According to GFN1-xTB (tight binding), SnPbSi₆ (R3m) has an average volume per atom of 24.6 A^3/atom.

At the Stillinger-Weber (force field) level, CdHgZn₂Se₄ (P3m1) (P3m1 ordering, 40% unlike pairs) shows an average volume per atom of 25.2 A^3/atom.

According to PET-MAD-S 1.6 (machine-learned potential), GaAlP2 (Pm) (Pm order with 56% unlike pairs) has an average volume per atom of 20.4 A^3/atom.

According to LDA, Pt₈Ge₃Si₅ (Pm) has an average volume per atom of 15.1 A^3/atom.

At the GFN1-xTB (tight binding) level, Al₄P₃N (P-43m) shows an average volume per atom of 19.2 A^3/atom.

According to SevenNet-l3i5 (machine-learned potential), barium monosilicide (Cmcm) (at 1 GPa) has an average volume per atom of 30.8 A^3/atom. When BaSi (Cmcm) at ambient pressure is measured, the volume is 30.97 Å³/atom (diffraction).

At the PBEsol level, In₃AlP₂As₂ (Cm) (ε_biax = -2% in the (001) plane) shows an average volume per atom of 24.8 A^3/atom.

At the PET-MAD-S 1.6 (machine-learned potential) level, Ge2Si3 (C2/m) (+2% biaxial strain in the (001) plane) shows an average volume per atom of 21.7 A^3/atom.